DFT results

Crystal & Symmetry & System & Theory & Remark & Result & experiment \\
\hline
orthorhombic ZrTiTa2Si2 & Amm2, No. 38 & - & DFT-LDA & - & D(E) averaged from about 0.2 eV below to about 0.2 eV above EF 0.872 states/eV per atom & - \\
tetragonal BaFe2HfO6 & P4/mmm, No. 123 & - & DFT (PBEsol) & - & D(E) averaged from about 0.2 eV below to about 0.2 eV above EF 0.518 states/eV per atom; spin polarization near the Fermi level -53.13 %; maximum local spin moment 1.692 Bohr magnetons & - \\
CoNi2Cu3Sn2 & Pm & -3% uniaxial strain along [100] & DFT (PBEsol) & - & D(E) averaged from about 0.2 eV below to about 0.2 eV above EF 0.609 states/eV per atom; strain energy 4.959 meV atom⁻¹; uniaxial stress σ (positive in tension) -3.839 GPa & - \\
hcp Cu & P63/mmc, No. 194 & (0001)-plane biaxial strain: +2%, cell clamped out of plane & DFT-LDA & - & D(E) averaged from about 0.2 eV below to about 0.2 eV above EF 0.318 states/eV per atom; mean magnitude of the group velocity on the Fermi surface 10.08 10⁵ m/s; average in-plane stress (σxx + σyy)/2 (tensile > 0) 7.722 GPa & - \\
orthorhombic Pt2NiGe2 & Amm2, No. 38 & P = 2.5 GPa & DFT (PBEsol) & - & D(E) averaged from about 0.2 eV below to about 0.2 eV above EF 0.405 states/eV per atom & - \\
tetragonal SrAl2GeO6 & P4/mmm, No. 123 & P = 2 GPa & LDA+SOC & - & D(E) averaged from about 0.2 eV below to about 0.2 eV above EF 0.636 states/eV per atom & - \\
orthorhombic MoMn & Cmmm, No. 65 & +1% [100] uniaxial strain & MS2 & - & D(E) averaged from about 0.2 eV below to about 0.2 eV above EF 0.795 states/eV per atom; mean magnitude of the group velocity on the Fermi surface 5.211 10⁵ m/s; spin polarization near the Fermi level 30.20 %; maximum local spin moment 1.612 Bohr magnetons & - \\
trigonal HfZrSe3Te & P3m1, No. 156 & (0001)-plane biaxial strain: +1%, cell clamped out of plane & r²SCAN+D3(BJ) & - & D(E) averaged from about 0.2 eV below to about 0.2 eV above EF 0.110 states/eV per atom; strain energy 2.017 meV atom⁻¹; average in-plane stress (σxx + σyy)/2 (tensile > 0) 1.231 GPa & - \\
tetragonal RuCoPtRh & P4mm, No. 99 & - & DFT (PBE) & - & D(E) averaged from about 0.2 eV below to about 0.2 eV above EF 1.201 states/eV per atom; mean magnitude of the group velocity on the Fermi surface 3.586 10⁵ m/s; spin polarization near the Fermi level -23.88 %; maximum local spin moment 1.334 Bohr magnetons & - \\
rhombohedral CdMn4S5 & R-3m, No. 166 & -0.75% equibiaxial strain in (0001) & DFT (PBEsol) & - & D(E) averaged from about 0.2 eV below to about 0.2 eV above EF 0.475 states/eV per atom; spin polarization near the Fermi level -16.63 %; maximum local spin moment 3.866 Bohr magnetons; average in-plane stress (σxx + σyy)/2 (tensile > 0) -0.844 GPa & - \\
monoclinic BiSb3Te6 & Cm, No. 8 & (001)-plane biaxial strain: +2%, cell clamped out of plane & PBE+D3(BJ) & doubtful: the k-mesh, or the interpolation on it, may be too coarse & D(E) averaged from about 0.2 eV below to about 0.2 eV above EF 0.056 states/eV per atom & - \\
NiVAs2 & Pmn21 & +0.8% uniaxial strain along [100] & DFT (PBEsol) & - & D(E) averaged from about 0.2 eV below to about 0.2 eV above EF 0.654 states/eV per atom; spin polarization near the Fermi level -30.92 %; maximum local spin moment 0.755 Bohr magnetons; strain energy 0.227 meV atom⁻¹; uniaxial stress σ (positive in tension) 0.804 GPa & - \\
tetragonal GeS2 & P42/mnm, No. 136 & fixed SnS2 cell & r2SCAN meta-GGA & - & D(E) averaged from about 0.2 eV below to about 0.2 eV above EF 0.253 states/eV per atom & - \\
Mg2SbSe2 & P63/mmc & on the lattice of Mg2SbTe2 & r²SCAN+D3(BJ) & doubtful & D(E) averaged from about 0.2 eV below to about 0.2 eV above EF 1.183 states/eV per atom & - \\
monoclinic Pt2Ir2GeSi3 & Pm, No. 6 & - & DFT (PBEsol) & - & D(E) averaged from about 0.2 eV below to about 0.2 eV above EF 0.137 states/eV per atom & - \\
tetragonal BaFe2As2 & I4/mmm, No. 139 & +1.6% [001] uniaxial strain & DFT (PBE) & - & D(E) averaged from about 0.2 eV below to about 0.2 eV above EF 0.738 states/eV per atom; strain energy 0.911 meV atom⁻¹; uniaxial stress σ (positive in tension) 0.838 GPa & - \\
trigonal InGe2GaSe5 & P3m1, No. 156 & - & vdW-DF-cx & doubtful & D(E) averaged from about 0.2 eV below to about 0.2 eV above EF 0.100 states/eV per atom & - \\
hexagonal InBi5 & P-62m, No. 189 & - & DFT (PBE) & doubtful & D(E) averaged from about 0.2 eV below to about 0.2 eV above EF 0.614 states/eV per atom & - \\
tetragonal Mn6AgAlC2 & P4/mmm, No. 123 & - & r2SCAN meta-GGA & - & D(E) averaged from about 0.2 eV below to about 0.2 eV above EF 0.422 states/eV per atom; spin polarization near the Fermi level -16.47 %; maximum local spin moment 3.111 Bohr magnetons & - \\
D022 Mn3Ga & I4/mmm, No. 139 & - & revPBE & - & D(E) averaged from about 0.2 eV below to about 0.2 eV above EF 0.704 states/eV per atom; mean magnitude of the group velocity on the Fermi surface 2.969 10⁵ m/s; spin polarization near the Fermi level -58.90 %; maximum local spin moment 3.306 Bohr magnetons & ordered moment 3.29 μB (D0_22, for Mn, 2b site, total magnitude, tilted 21 deg from c-axis, neutron diffraction) \\
rhombohedral In3Ga2Sb5 & R3m, No. 160 & (0001)-plane biaxial strain: +1.5%, cell clamped out of plane & DFT (PBEsol) & doubtful & D(E) averaged from about 0.2 eV below to about 0.2 eV above EF 0.040 states/eV per atom & - \\
monoclinic HfZr2TiSi4 & Pm, No. 6 & +1% equibiaxial strain in (001) & WC & - & D(E) averaged from about 0.2 eV below to about 0.2 eV above EF 0.282 states/eV per atom & - \\
hexagonal WZrTe4 & P-6m2, No. 187 & fixed WMoTe4 cell & optB88-vdW & - & D(E) averaged from about 0.2 eV below to about 0.2 eV above EF 0.396 states/eV per atom & - \\
cubic ThCo2 & Fd-3m, No. 227 & - & DFT (PBEsol) & - & D(E) averaged from about 0.2 eV below to about 0.2 eV above EF 1.177 states/eV per atom; GH 42.92 GPa; aggregate Young's modulus Y (VRH) 118.4 GPa; elastic constant C11 205.2 GPa; elastic constant C12 142.7 GPa; elastic constant C44 53.09 GPa & - \\
GeSi2C2 & R3m & -0.8% biaxial strain in the (0001) plane & DFT (PBEsol) & - & D(E) averaged from about 0.2 eV below to about 0.2 eV above EF 0.134 states/eV per atom; strain energy 2.007 meV atom⁻¹; average in-plane stress (σxx + σyy)/2 (tensile > 0) -3.222 GPa & - \\
CoP & Pnma & - & AM05 & - & D(E) averaged from about 0.2 eV below to about 0.2 eV above EF 0.511 states/eV per atom & - \\
orthorhombic Hf2NbN3 & Immm, No. 71 & fixed Ti2NbN3 cell & vdW-DF-cx & - & D(E) averaged from about 0.2 eV below to about 0.2 eV above EF 0.281 states/eV per atom & - \\
1T-TiSe2 & - & - & optB88-vdW & - & D(E) averaged from about 0.2 eV below to about 0.2 eV above EF 0.258 states/eV per atom; mean magnitude of the group velocity on the Fermi surface 3.267 10⁵ m/s; GH 24.67 GPa; aggregate Young's modulus Y (VRH) 60.64 GPa; elastic constant C11 114.4 GPa; elastic constant C12 25.96 GPa & C11 120 GPa (trigonal, single crystal, inelastic neutron scattering), C12 42 GPa \\
La2MnTiO6 & Fm-3m & - & DFT (PBEsol) & - & D(E) averaged from about 0.2 eV below to about 0.2 eV above EF 0.294 states/eV per atom; spin polarization near the Fermi level -95.84 % & - \\
D022 TiAl3 & - & - & DFT (PBEsol) & - & D(E) averaged from about 0.2 eV below to about 0.2 eV above EF 0.437 states/eV per atom & - \\
HfVGe2 & R-3m & - & LDA (VWN) & - & D(E) averaged from about 0.2 eV below to about 0.2 eV above EF 0.798 states/eV per atom; mean magnitude of the group velocity on the Fermi surface 2.693 10⁵ m/s; maximum local spin moment 0.000 Bohr magnetons & - \\
hexagonal NaLiTe2 & P63/mmc, No. 194 & - & DFT (PBEsol) & - & D(E) averaged from about 0.2 eV below to about 0.2 eV above EF 0.113 states/eV per atom & - \\